| Formula | Space group | Case | expt. | Theory | Remark | Result |
|---|---|---|---|---|---|---|
| Zr8Zn3CdO2 | P1 | - | - | DFT-HSE06 | - | DOS near E_F (about ±0.4 eV) 0.526 states/eV per atom; enthalpy of mixing ΔH_mix from the C2/m end members Zr₄Zn₂O and Zr₄Cd₂O 9.496 meV per atom |
| K₂LiRhF₆ | Fm3̄m, no. 225 | - | - | DFT-HSE06 | - | electron effective mass 2.55 m_0 |
| Ba₃In₂Ge₄ | C2/m, no. 12 | (110)-oriented surface, 8.4 Å film | - | DFT-r2SCAN | - | E_surf 0.61 J m⁻² |
| SrO | - | (101̄1) thin film, about 15 Å thick, with Se for the outermost O | - | DFT (LDA) | - | electron affinity 5.64 eV |
| ZrTe₃ | - | neutral zirconium-on-tellurium antisite defect (next to 4 Zr) in a sheet, 32-atom cell, Te-rich | - | DFT (LDA) | doubtful: it includes the strain energy of another functional's geometry | formation energy E_f 4.54 eV |
| TiW₂NbO₈ | Cmm2, no. 35 | (010)-oriented surface, 6.9 Å film | - | DFT-r2SCAN | - | work function 5.03 eV |
| Sr₂Sb₂O₂S₃ | C2/m, no. 12 | chlorine substitutional on sulfur (10-fold site), 1 in 9 | undoped Sr2Sb2O2S3 (P21/c): band gap = 2.44 eV (powder, diffuse reflectance) | DFT-HSE06 | - | computed max. energy gap near E_F 1.087 eV; computed E_LUMO − E_HOMO 0.000 eV |
| ordered In₀.₅GaAl₀.₅O₃ | C2/c, no. 15 | (100)-oriented surface, 9.3 Å film | - | vdW-DF2 | - | valence band maximum below the vacuum level 7.55 eV |
| Hf₃Ti₄C₂N₅ | R3m, no. 160 | - | - | DFT (LDA) | doubtful: it includes the strain energy of another functional's geometry | formation energy per atom -2.02 eV/atom |
| Pd₃AuSn₂Sb₆ | R3̄, no. 148 | neutral native palladium interstitial, 24-atom cell, from the pure elements | - | vdW-DF-cx | doubtful: it includes the strain energy of another functional's geometry | formation energy E_f 0.50 eV |
| SrLaAgSe₃ | P2₁/m, no. 11 | (100)-oriented surface, 15.3 Å film | - | PBEsol+D3(BJ) | - | computed minimum direct energy gap 1.265 eV |
| ordered Mg₀.₂₅Hg₀.₇₅S₀.₇₅Se₀.₂₅ | R3m, no. 160 | (112̄0)-oriented surface, 6.3 Å film | - | DFT-PBEsol | - | valence band maximum below the vacuum level 5.57 eV |
| Sc₅PdNi₄ | P4/mmm, no. 123 | (110)-oriented surface, 4.5 Å film | - | DFT-HSE06 | - | computed bandgap energy 0.00 eV |
| Mg3Y4Ir | P4/mmm | Ca substituting for Y (14-fold site), 1 in 16 | - | DFT-PBEsol | - | DOS near E_F (about ±0.4 eV) 0.826 states/eV per atom |
| Pt₇ZnCu | P312, no. 149 | - | - | DFT-r2SCAN | - | ρ_calc 18.75 g/cm³; average nearest-neighbour interatomic distance 2.697 Å; cell length a 4.760 Å; c-axis lattice parameter 6.745 Å; average distance d_avg from Cu to the 12 nearest atoms 2.722 Å; average distance d_avg from Zn to the 12 nearest atoms 2.723 Å |
| LiLa₂FeO₆ | R3̄, no. 148 | vanadium substitutional on iron, 1 in 4 | - | DFT-PBEsol | not the ground state | energy of substitution -4.01 eV |
| SrAl₂Ge₂O₈ | P3̄, no. 147 | (101̄1)-oriented surface, 11.9 Å film | - | sX-LDA | - | computed minimum direct energy gap 3.360 eV |
| YAgS₂ | P3m1, no. 156 | - | - | SevenNet-0+D3(BJ) (machine-learned potential) | - | atomic volume 22.8 Å³ per atom |
| Ag₂Te₂Se | C2/m, no. 12 | (001)-oriented surface, 17.1 Å film | - | DFT-PBEsol | - | DOS near E_F (about ±0.2 eV) 0.663 states/eV per atom |
| Ag9Zn2Al | P4/mmm | neutral Zn-on-Ag antisite (site 2 of 4), 24-atom cell, from the pure elements | - | r2SCAN+D3(BJ)-ATM | doubtful | formation energy E_f 0.10 eV |
| LaScAl4 | C2/m | neutral Sc-on-La antisite, 36-atom cell, from the pure elements | - | SG4 | doubtful: it includes the strain energy of another functional's geometry | formation energy E_f 0.19 eV |
| NiAlS₂ | I4̄2d, no. 122 | - | - | mBEEF | - | DOS near E_F (about ±0.2 eV) 0.319 states/eV per atom; spin polarization near the Fermi level -99.93 %; maximum site-projected spin moment 0.877 μB |
| TiIrZn₂ | F4̄3m, no. 216 | niobium substitutional on titanium, 1 in 8 | - | DFT-r2SCAN | - | DOS near E_F (about ±0.4 eV) 0.603 states/eV per atom |
| Cu₂Ni₃Sn₂ | Cm, no. 8 | - | - | DFT-PBEsol | - | atomic volume 14.8 Å³ per atom |
| ZnSbI | C2/c, no. 15 | silver substitutional on zinc, 1 in 10 | - | PET-MAD-S 1.6+D3(BJ) (machine-learned potential) | - | energy of substitution 0.75 eV |
| ZrMo₂SiC₄ | P3m1, no. 156 | (112̄0)-oriented surface, 6.8 Å film | - | AM05 | - | DOS near E_F (about ±0.2 eV) 0.430 states/eV per atom |
| ordered W₀.₅Mo₀.₅Al | P4mm, no. 99 | - | - | DFT-r2SCAN | - | cell length a 3.230 Å; c-axis lattice parameter 5.858 Å; ρ_calc 9.066 g/cm³; average nearest-neighbour interatomic distance 2.689 Å; separation of the closest pair of atoms 2.662 Å |
| ScGeSe₃ | Cmc2₁, no. 36 | two-dimensional crystal, 1 layer | - | r2SCAN+rVV10 | doubtful | work function 5.76 eV |
| Li₂CuTaTe₄ | P4̄2m, no. 111 | - | - | DFT-PBEsol | - | static dielectric constant κ 6.5 |
| EuCuSb | P63/mmc | neutral Sb interstitial, 24-atom cell, from the pure elements | - | DFT-r2SCAN | - | formation energy E_f 2.28 eV |
| Nb₃Rh | Fm3̄m, no. 225 | (110)-oriented surface, 9.0 Å film | - | BEEF-vdW | doubtful: it includes the strain energy of another functional's geometry | E_surf 2.30 J m⁻² |
| tusionite (MnB₂SnO₆) | - | gallium substitutional on boron, 1 in 8 | - | WC | - | computed max. energy gap near E_F 1.096 eV; computed E_LUMO − E_HOMO 1.096 eV |